First-principles data

## SrCa4Pt2 (P21/m)
r²SCAN results
atomic volume: 30.2 A^3/atom

## Tl2HgPaBr6 (P1)
r2SCAN+rVV10 results
energy separation to the next valence band of the same spin: 1.52 eV
energy distance to the opposite-spin VBM: 1.55 eV

## GdRu2SiC (Cmcm)
r²SCAN results
single-crystal elastic constant C11: 250 GPa
single-crystal elastic constant C12: 145 GPa
single-crystal elastic constant C13: 141 GPa
single-crystal elastic constant C22: 363 GPa
single-crystal elastic constant C23: 125 GPa
single-crystal elastic constant C33: 313 GPa

## Rb2NbCl4F2 (C2/m)
r2SCAN+rVV10 results
hull distance: 0.0 meV/atom
E_coh per atom: 4.18 eV/atom
crystal density: 3.24 g/cm3

## tetragonal NaLiSeO4 (I-4)
r²SCAN results
occupation n_4p per Se atom: 1.4
barycentre of the filled part of the Se 4p band referenced to the valence band edge Ev: -4.76 eV
occupation n_2p per O atom: 5.0
barycentre of the filled part of the O 2p band referenced to the valence band edge Ev: -1.64 eV

## rhombohedral Mg4PtAg2 (R-3m)
r²SCAN results
volume-normalized absorption cross section of a small nanosphere in water (400–700 nm): 20 μm²/μm³
volume-normalized absorption cross section of a small nanosphere in water (700–1350 nm): 3.7 μm²/μm³

## Pt3Ga2Ge (P21/m)
r²SCAN results
occupation n_5d per Pt atom: 9.0
DOS-weighted average of E − EF over occupied Pt 5d states: -3.93 eV
occupation n_4s per Ga atom: 1.2
DOS-weighted average of E − EF over occupied Ga 4s states: -7.12 eV
occupation n_4p per Ga atom: 2.1
DOS-weighted average of E − EF over occupied Ga 4p states: -4.41 eV

## monoclinic Pd8AuAl2 (C2/m)
r²SCAN results
free-carrier plasma frequency: 4.85 eV
square root of the mean-square Fermi velocity: 5.86 ×10⁵ m/s
ρ·λ: 13.6 ×10⁻¹⁶ Ω m²
ωp,min: 4.26 eV
largest principal plasma frequency: 5.30 eV
resistivity × MFP along the best axis: 12.0 ×10⁻¹⁶ Ω m²

## BaNiSi (Cmce)
r²SCAN results
single-crystal elastic constant C11: 72.8 GPa
single-crystal elastic constant C12: 28.8 GPa
single-crystal elastic constant C13: 28.2 GPa
single-crystal elastic constant C22: 124 GPa
single-crystal elastic constant C23: 67.9 GPa
single-crystal elastic constant C33: 122 GPa

## rhombohedral Sb2Se2S (R3m)
r2SCAN+rVV10 results
incompressibility: 36 GPa

## monoclinic SrLa8Ir4 (C2/m)
r²SCAN results
ρλ figure of merit along the worst transport axis: 48.8 ×10⁻¹⁶ Ω m²

## cubic Ba12Zn6In (Im-3)
r²SCAN results
remark: metallic, and in good metals electrons carry most of the heat
Pugh's ratio B/G: 1.84
longitudinal speed of sound: 2.35 km s⁻¹
speed of sound (transverse waves): 1.32 km s⁻¹
mean sound velocity vm: 1.47 km s⁻¹
θD: 125 K
κph,min: 0.23 W m⁻¹ K⁻¹

## monoclinic PdCu2Au2Zn2 (C2/m)
r²SCAN results
single-crystal elastic constant C44: 57.9 GPa
single-crystal elastic constant C55: 34.5 GPa
single-crystal elastic constant C66: 53.1 GPa
single-crystal elastic constant C15: -9.2 GPa
single-crystal elastic constant C25: 1.0 GPa
single-crystal elastic constant C35: 2.1 GPa

## tetragonal DyPt2Si2 (P4/nmm)
r²SCAN results
free-carrier plasma frequency: 5.05 eV
square root of the mean-square Fermi velocity: 6.17 ×10⁵ m/s
ρ·λ: 12.3 ×10⁻¹⁶ Ω m²
ωp,min: 3.99 eV
largest principal plasma frequency: 5.51 eV
resistivity × MFP along the best axis: 10.4 ×10⁻¹⁶ Ω m²

## orthorhombic Bi2OS2 (Ibam)
HSE06 results
calculated minimum direct band gap: 2.26 eV
calculated SOC-corrected band gap: 1.39 eV
calculated minimum direct band gap with spin-orbit coupling: 1.63 eV
observed: Bi2OS2 (tetragonal layered, CeOBiS2 type, P4/nmm): band gap 0.99 eV (powder, diffuse reflectance)

## orthorhombic Sr4P2O (Cmce)
HSE06 results
calculated minimum direct band gap: 2.04 eV
calculated SOC-corrected band gap: 2.00 eV

## orthorhombic TaMnSi (Pnma)
r²SCAN results
Fermi-level density of states: 0.25 per eV per atom

## cubic FeRhPtZn (F-43m)
r²SCAN results
Fe atomic magnetic moment μ(Fe): 3.45 Bohr magnetons
Rh atomic magnetic moment μ(Rh): 0.64 Bohr magnetons
Pt atomic magnetic moment μ(Pt): 0.31 Bohr magnetons

## YScTeSe (R3m)
r²SCAN results
reflection dip wavelength λ_dip: 440 nm
reflectivity at the bottom of the spectral dip: 23 %

## monoclinic Co2PdSn4Se12 (C2/m)
r2SCAN+rVV10 results
hull distance: 118 meV/atom
E_coh per atom: 3.50 eV/atom
crystal density: 5.88 g/cm3
ΔHf (incl. SOC): -0.301 eV/atom

## tetragonal Pd4Cu5 (I4/mmm)
r²SCAN results
absorptive part ε2 of the interband dielectric function averaged from 800 to 2500 nm: 29

## tetragonal Li4MnCl6F (I-4m2)
r2SCAN+U results
hull distance: 53 meV/atom
crystal density: 2.01 g/cm3

## rhombohedral HfZnPN (R-3m)
r2SCAN shifted to the HSE06 gap results
refractive index n (λ → ∞): 3.31
high-frequency dielectric constant: 10.9
n at 589 nm: 3.86
Δn(λ → ∞): 0.238
optical birefringence at 589 nm: 0.171
lowest photon energy with direct absorption coefficient α_dir ≥ 1 μm⁻¹: 2.00 eV

## monoclinic C20H22O4 (C2)
r2SCAN+rVV10 results
conduction-band effective mass: 9.10 m₀